Calculated properties

compound; space group; case; lab value; functional; remark; result
trigonal Bi2 Ca1 Mg2; P-3m1; neutral Bi_{Mg} center, 30-atom host supercell, chemical potentials taken from the elemental phases; -; vdW-DF-cx; doubtful: it includes the strain energy of another functional's geometry; E_f 2.13 eV
Nb3CN2; P-6m2; (11-20) surface, 7.5 Å film; -; MACE-MPA-0 (machine-learned potential); -; surface energy 2.18 J/m²
1T-titanium(IV) telluride; -; sheet, 1L nanosheet; TiTe2 (1T-CdI2 type, P-3m1): work function = 5.5 eV ((001) face, very-low-energy electron diffraction); PBE; -; work function 4.74 eV
trigonal Hf1 N3 Zr2; P-3m1; (10-10)-oriented surface, 8.3 Å thick film; -; PBEsol; -; work function 3.80 eV
cubic In (indium metal); Im-3m; (111)-oriented surface, 5.5 Å thick film; In (I4/mmm): mean surface energy = 0.63 J/m² (generally measured just below the melting point); PBEsol; doubtful: it includes the strain energy of another functional's geometry; surface energy 0.45 J/m²
HfGeSi4N8; R3m; -; -; r²SCAN+rVV10; -; CBM effective mass 0.34 m₀
monoclinic ordered W0.5Mo0.5Si2; C2/m; -; -; AM05; -; DOS near EF (about ±0.2 eV) 0.084 states/eV per atom
trigonal Ge1 S1 Se1; P3m1; -; -; TPSS; doubtful: the gap is so narrow that the bands may be crossed or inverted; calculated lowest direct band-gap energy E_dir 0.793 eV